DFT results

Task: estimate the PBE+D3(BJ) result for a neutral Ti vacancy (VTi) (site 1 of 2) in TaTi₃Se₈ (P3̄m1, #164) (36-atom simulation cell).
Answer: avg. 1NN radial relaxation around the defect (+ outward, − inward) -0.089 angstrom and largest displacement magnitude among host-lattice atoms 0.126 angstrom

Task: estimate the PW91 result for ZrTiNbN₃ (Imm2, #44).
Answer: electronic density of states near the Fermi level (within about 0.4 eV) 0.405 states/eV per atom

Q: What does revPBE+D3(BJ) give for AgTeSe₂ (I4/mmm, #139)?
A: The enthalpy of formation is 0.0 eV/atom.

Task: estimate the PBE+D3(BJ) result for bulk Janus 3R-MoSSe.
Answer: lattice parameter a 3.216 angstrom, c lattice constant 18.43 angstrom, theoretical density 6.246 g cm⁻³, mean nearest-neighbor separation 2.444 angstrom and mean interlayer spacing ⟨d⟩ 6.145 angstrom

Q: What does DFT (PBEsol) give for Sn incorporated on the Al sublattice (SnAl) (next to 1 Cu and 6 Pt) in Pt₃CuAl₄ (R3, #146) (25% Sn substitution)?
A: The electronic density of states near the Fermi level (within about 0.4 eV) is 0.288 states/eV per atom.

As measured, MgSe (rocksalt, Fm-3m) has a formation enthalpy of -272.3 kJ/mol (298 K).
Task: estimate the PET-OMat-S (machine-learned potential) result for wurtzite magnesium selenide (P6₃mc, #186).
Answer: enthalpy of formation -1.3 eV/atom

Measurements on Sc2Si2O7 (C2/m) find a volume of 11.47 Å³/atom (diffraction).
Q: What does DFT (PBEsol) give for thortveitite (Sc2Si2O7) (C2/m)?
A: The volume per atom is 12 A^3/atom.

In experiments on undoped MgF2 (P42/mnm), the band gap is 12.4 eV (reflectance).
Q: What does PBE0@PBE give for O incorporated on the F sublattice (OF) in rutile magnesium fluoride (P4₂/mnm, #136) ((001)-oriented, in-plane biaxial strain of +1.5%, 1 of 16 sites doped) (remark: doubtful)?
A: The calculated widest gap in the density of states around EF is 5.121 eV.

Q: What does DFT (PBEsol) give for the (100) surface of FeB-type TiSi (Pnma) (9.7 Å film)?
A: The electronic density of states near the Fermi level (within about 0.2 eV) is 0.563 states/eV per atom.

Q: What does DFT (PBEsol) give for RuNiAl₄ (R3̄m, #166)?
A: The enthalpy of formation is -0.3 eV/atom.

Task: estimate the DFT (r2SCAN) result for a sheet of 1T-PtSe2 (P-3m1) (5 layers) (remark: doubtful).
Answer: WF 4.8 eV

Experiment gives BN (hexagonal (layered), P63/mmc) a smallest direct gap of 6.42 eV (film, 300 K, photocurrent excitation spectroscopy).
Q: What does PBE0@PBE give for an isolated sheet of rhombohedral boron nitride (thickness of 2 layers)?
A: The calculated direct band gap is 6.683 eV.